Relaxed structures from a DFT study of interstitial B in C (Fd-3m)

They can include metastable forms and reference structures, such as a clean host or a free molecule. Learned potentials proposed many of the starting structures, and made any amorphous part.

A periodic cell (BC128, charge -1), relaxed in HSE06 with forces of up to 0.16 eV/Å left:
129
Lattice="7.1195 -7.1195 0 7.1195 0 7.1195 0 -7.1195 7.1195" pbc="T T T"
C 4.863 -4.003 1.343
C 3.109 -2.224 1.34
C 1.361 -0.442 1.347
C 6.59 -5.773 1.383
C 7.576 -8.444 2.231
C 5.742 -6.681 2.242
C 3.984 -4.902 2.236
C 2.219 -3.115 2.234
C 6.667 -7.565 3.117
C 4.87 -5.796 3.133
C 8.444 -5.775 3.111
C 3.104 -4.009 3.124
C 1.331 -2.224 3.124
C 4.879 -2.225 3.125
C 3.117 -0.441 3.125
C 6.627 -4.004 3.158
C 7.566 -10.233 4.013
C 5.778 -8.458 4.008
C 9.345 -8.463 4.014
C 3.987 -6.682 4.016
C 7.565 -6.682 4.004
C 2.217 -4.899 4.014
C 5.773 -4.901 4.015
C 4 -3.123 4.012
C 6.665 -9.35 4.901
C 4.891 -7.569 4.901
C 8.453 -7.578 4.901
C 3.117 -5.779 4.905
C 6.681 -5.794 4.895
C 10.226 -5.792 4.898
C 1.317 -4.017 4.901
C 4.926 -4.011 4.879
C 8.452 -4.008 4.897
C 3.11 -2.242 4.911
C 6.681 -2.228 4.898
C 4.878 -0.452 4.897
C 7.465 -12.012 5.719
C 4.087 -4.897 5.74
C 9.352 -10.279 5.816
C 5.746 -10.229 5.783
C 7.566 -8.476 5.793
C 11.12 -8.467 5.793
C 3.986 -8.442 5.794
C 5.806 -6.691 5.785
C 9.338 -6.686 5.789
C 2.198 -6.637 5.803
C 7.568 -4.902 5.786
C 5.799 -3.116 5.786
C 1.133 -5.795 6.56
C 3.311 -3.988 6.628
C 6.608 -11.117 6.665
C 8.447 -9.378 6.7
C 4.871 -9.339 6.68
C 6.684 -7.582 6.681
C 10.225 -7.581 6.679
C 3.107 -7.543 6.7
C 4.947 -5.804 6.67
C 8.454 -5.794 6.679
C 11.99 -5.794 6.679
C 6.691 -4.007 6.678
C 10.222 -4.005 6.679
C 4.919 -2.219 6.685
C 8.454 -2.216 6.68
C 6.619 -0.485 6.658
B 7.483 -13.822 7.572
C 8.674 -12.057 7.586
C 5.736 -12.014 7.58
C 3.985 -10.233 7.574
C 7.468 -10.205 7.58
C 11.195 -10.213 7.558
C 5.777 -8.461 7.574
C 9.335 -8.476 7.57
C 12.894 -8.462 7.559
C 2.225 -8.448 7.58
C 4.086 -6.72 7.586
C 7.569 -6.688 7.571
C 11.105 -6.686 7.569
C 2.849 -4.924 7.579
C 5.814 -4.901 7.57
C 9.337 -4.9 7.57
C 7.57 -3.111 7.569
C 10.225 -9.379 8.441
C 8.22 -11.1 8.517
C 6.631 -9.331 8.459
C 4.927 -7.592 8.461
C 8.452 -7.581 8.463
C 11.995 -7.58 8.457
C 3.33 -5.837 8.531
C 6.691 -5.793 8.464
C 10.223 -5.794 8.461
C 4.946 -4 8.473
C 8.455 -4.005 8.46
C 6.687 -2.215 8.458
C 9.37 -13.779 9.339
C 9.31 -10.279 9.322
C 7.551 -8.466 9.349
C 11.107 -8.476 9.344
C 7.448 -12.006 9.414
C 11.213 -12.029 9.404
C 5.751 -10.233 9.36
C 12.927 -10.226 9.353
C 4.002 -8.457 9.351
C 5.802 -6.687 9.356
C 9.336 -6.686 9.352
C 7.569 -4.897 9.354
C 10.231 -11.148 10.228
C 8.445 -9.362 10.233
C 12.01 -9.351 10.237
C 6.679 -7.574 10.243
C 10.224 -7.58 10.239
C 8.452 -5.791 10.242
C 6.681 -4.005 10.244
C 4.931 -5.791 10.269
C 11.123 -13.802 11.134
C 9.336 -12.021 11.125
C 12.896 -12.019 11.128
C 7.548 -10.241 11.133
C 11.106 -10.237 11.122
C 5.777 -8.461 11.131
C 9.328 -8.461 11.128
C 7.553 -6.678 11.129
C 11.993 -11.127 12.012
C 10.223 -9.342 12.019
C 8.446 -7.561 12.024
C 6.626 -5.787 11.988
C 12.872 -13.811 12.902
C 11.105 -12.019 12.908
C 9.334 -10.233 12.908
C 7.547 -8.456 12.909

A periodic cell (BC128, charge -1), relaxed in DD-RSH-CAM with forces of up to 0.17 eV/Å left:
129
Lattice="7.1195 -7.1195 0 7.1195 0 7.1195 0 -7.1195 7.1195" pbc="T T T"
C 4.863 -4.003 1.342
C 3.109 -2.225 1.34
C 1.361 -0.442 1.347
C 6.59 -5.773 1.383
C 7.576 -8.445 2.232
C 5.741 -6.681 2.242
C 3.984 -4.902 2.236
C 2.219 -3.115 2.234
C 6.667 -7.564 3.117
C 4.87 -5.796 3.133
C 8.444 -5.775 3.11
C 3.104 -4.009 3.124
C 1.331 -2.224 3.124
C 4.879 -2.225 3.125
C 3.117 -0.441 3.124
C 6.627 -4.005 3.158
C 7.566 -10.233 4.014
C 5.778 -8.458 4.008
C 9.345 -8.462 4.014
C 3.987 -6.682 4.017
C 7.565 -6.682 4.004
C 2.216 -4.898 4.014
C 5.773 -4.9 4.015
C 4 -3.123 4.012
C 6.665 -9.35 4.901
C 4.891 -7.569 4.901
C 8.453 -7.578 4.901
C 3.116 -5.778 4.905
C 6.681 -5.794 4.895
C 10.226 -5.792 4.898
C 1.317 -4.018 4.901
C 4.926 -4.012 4.879
C 8.452 -4.008 4.897
C 3.11 -2.243 4.911
C 6.681 -2.228 4.898
C 4.878 -0.452 4.897
C 7.465 -12.014 5.72
C 4.087 -4.896 5.741
C 9.352 -10.279 5.817
C 5.746 -10.229 5.784
C 7.566 -8.476 5.793
C 11.12 -8.467 5.793
C 3.986 -8.442 5.794
C 5.806 -6.691 5.785
C 9.338 -6.686 5.789
C 2.198 -6.636 5.803
C 7.569 -4.902 5.786
C 5.8 -3.116 5.786
C 1.132 -5.796 6.562
C 3.312 -3.987 6.63
C 6.608 -11.117 6.666
C 8.447 -9.377 6.7
C 4.871 -9.339 6.68
C 6.684 -7.582 6.681
C 10.225 -7.581 6.679
C 3.107 -7.544 6.701
C 4.947 -5.803 6.67
C 8.455 -5.794 6.679
C 11.99 -5.794 6.679
C 6.691 -4.007 6.678
C 10.222 -4.005 6.679
C 4.919 -2.219 6.686
C 8.454 -2.216 6.68
C 6.619 -0.485 6.659
B 7.482 -13.823 7.571
C 8.675 -12.056 7.586
C 5.736 -12.014 7.58
C 3.985 -10.233 7.574
C 7.468 -10.204 7.58
C 11.195 -10.212 7.557
C 5.777 -8.461 7.574
C 9.335 -8.475 7.57
C 12.894 -8.462 7.558
C 2.224 -8.448 7.581
C 4.087 -6.72 7.586
C 7.57 -6.688 7.571
C 11.105 -6.686 7.569
C 2.849 -4.923 7.58
C 5.815 -4.901 7.57
C 9.337 -4.9 7.57
C 7.57 -3.111 7.569
C 10.225 -9.379 8.441
C 8.22 -11.1 8.514
C 6.631 -9.331 8.458
C 4.928 -7.592 8.46
C 8.452 -7.581 8.463
C 11.995 -7.579 8.457
C 3.331 -5.838 8.529
C 6.692 -5.793 8.464
C 10.223 -5.794 8.462
C 4.946 -4 8.473
C 8.455 -4.005 8.461
C 6.687 -2.215 8.457
C 9.37 -13.779 9.338
C 9.31 -10.279 9.322
C 7.551 -8.466 9.348
C 11.107 -8.476 9.344
C 7.447 -12.005 9.413
C 11.213 -12.03 9.403
C 5.751 -10.233 9.359
C 12.927 -10.226 9.353
C 4.002 -8.457 9.351
C 5.802 -6.687 9.356
C 9.336 -6.686 9.352
C 7.569 -4.897 9.354
C 10.231 -11.148 10.228
C 8.445 -9.363 10.233
C 12.01 -9.351 10.237
C 6.679 -7.574 10.243
C 10.224 -7.58 10.239
C 8.452 -5.791 10.242
C 6.681 -4.005 10.244
C 4.931 -5.791 10.268
C 11.122 -13.802 11.134
C 9.335 -12.021 11.124
C 12.896 -12.019 11.128
C 7.548 -10.241 11.133
C 11.107 -10.237 11.122
C 5.777 -8.461 11.131
C 9.328 -8.461 11.128
C 7.553 -6.678 11.129
C 11.993 -11.127 12.012
C 10.223 -9.342 12.019
C 8.446 -7.561 12.024
C 6.627 -5.787 11.988
C 12.872 -13.811 12.902
C 11.105 -12.019 12.908
C 9.334 -10.233 12.908
C 7.546 -8.456 12.909
